FeBi2ScO6 (space group R3) by HSE06 (remark: not the ground state) => calculated band gap 3.35 eV
Hg2Na (space group P6/mmm), (10-10)-oriented surface, 13.5 Å thick by PW91 => calculated band gap 0.00 eV [experiment: bulk Hg2Na (hexagonal, P6/mmm): band gap = 0 eV (a metal, no gap)]
manganese molybdate (MnMoO4) (space group P2/c), (001)-oriented surface, 4.7 Å thick by GGA-PBE (remark: not the ground state; doubtful: so small a gap may close between the k-points) => calculated band gap 0.03 eV
SnZrO4 (space group I41/amd) by GGA-PBEsol => calculated band gap 2.53 eV
cubic barium zirconate by PBE0@PBE => calculated band gap 5.69 eV [experiment: band gap = 5.3 eV (cubic perovskite)]
Cd3Hg2S4Se (space group R3m) by r²SCAN => calculated band gap 0.38 eV
SiH (space group P-3m1), 2D slab, number of layers: 5 by r2SCAN+D3(BJ) => calculated band gap 2.29 eV
ordered InAs0.5Sb0.5 (space group Pmn21), (100)-oriented surface, 9.1 Å thick by HSEsol => calculated band gap 1.27 eV [experiment: InAs0.5Sb0.5 (alloy, zinc blende, F-43m): band gap = 0.11 eV (film, 5 K, magneto-infrared transmission)]
wurtzite magnesium oxide (space group P63mc), (10-10)-oriented surface, 8.6 Å thick by HSE03 => calculated band gap 4.07 eV [experiment: bulk MgO (phase not stated): band gap = 7.8 eV (bulk value, approximate)]
Al2CS (space group R-3m), (11-20)-oriented surface, 6.4 Å thick by GGA-PBEsol => calculated band gap 0.42 eV
ordered Ga0.5Al0.5N (space group Cm) by r2SCANh => calculated band gap 4.00 eV
magnesium titanate (MgTiO3), (0001) thin film, roughly 9 angstroms thick by GGA-PBE => calculated band gap 2.26 eV
YCl (space group R-3m) by r2SCAN+rVV10 => calculated band gap 0.00 eV
AlGaO3 (space group R32) by LDA (VWN) => calculated band gap 4.01 eV [experiment: AlGaO3 (alloy, R-3c): band gap = 6.45 eV (film, XPS energy-loss onset)]
ordered Sn0.5Ge0.5Te, 2D slab by GGA-PBE => calculated band gap 0.88 eV
GeSi2N4 (space group P21/m), (010)-oriented surface, 5.9 Å thick by HSE06@PBE => calculated band gap 2.96 eV
BaNCSCl (space group P21/m), (010)-oriented surface, 9.1 Å thick by PBE0@PBE => calculated band gap 5.94 eV
NbZrTa2HfC5 (space group Imm2) by GGA-PBEsol => calculated band gap 0.00 eV
Ni2Co3Si10 (space group Immm) by GGA-PBE => calculated band gap 0.00 eV
YSc3InN5 (space group Imm2), (010) surface, 6.9 Å film by optB88-vdW => calculated band gap 0.76 eV
InCsSe3 (space group P21/c) by HSE06@PBE => calculated band gap 2.31 eV
CdI2-type hafnium diselenide by PBE+D3(BJ) => calculated band gap 0.27 eV [experiment: band gap = 1.13 eV (n-type)]
naumannite (silver selenide), (100)-oriented surface, 4.5 Å thick by HSEsol => calculated band gap 2.08 eV [experiment: bulk Ag2Se (P212121): band gap = 0.2 eV (polycrystal)]
BeZn2S2Se (space group P3m1), (11-20) surface, 5.6 Å film by r²SCAN => calculated band gap 2.65 eV
HInO2 (space group Pmn21), (100) surface, 9.9 Å film by r²SCAN => calculated band gap 2.21 eV [experiment: HInO2 (Pmn21): optical gap = 3.7 eV (at an unstated temperature, by diffuse reflectance, on a powder)]
NiAs-type vanadium phosphide (space group P63/mmc), (10-10)-oriented surface, 13.4 Å thick by GGA-PBEsol => calculated band gap 0.00 eV
B2 CuPd, (110)-oriented surface, 10.7 Å thick by r²SCAN => calculated band gap 0.00 eV [experiment: bulk CuPd (Pm-3m): band gap = 0 eV (metallic, no gap)]
ordered Hf0.25Zr0.5Ti0.25O2 (space group Amm2) by GGA-PBEsol => calculated band gap 2.75 eV
GaIn2P3 (space group P3m1), (11-20)-oriented surface, 6.1 Å thick by PBE+D3 => calculated band gap 0.60 eV
TiSi (space group Cmmm), (010) surface, 6.1 Å film by GGA-PBE => calculated band gap 0.00 eV [experiment: bulk TiSi (Pnma): band gap = 0 eV (metallic, no gap)]
NbSeSBr2 (space group Cm) by HSE06 => calculated band gap 2.00 eV
TiSnS4 (space group Imma) by rSCAN (remark: doubtful: the gap is so narrow that the bands may be crossed or inverted) => calculated band gap 0.12 eV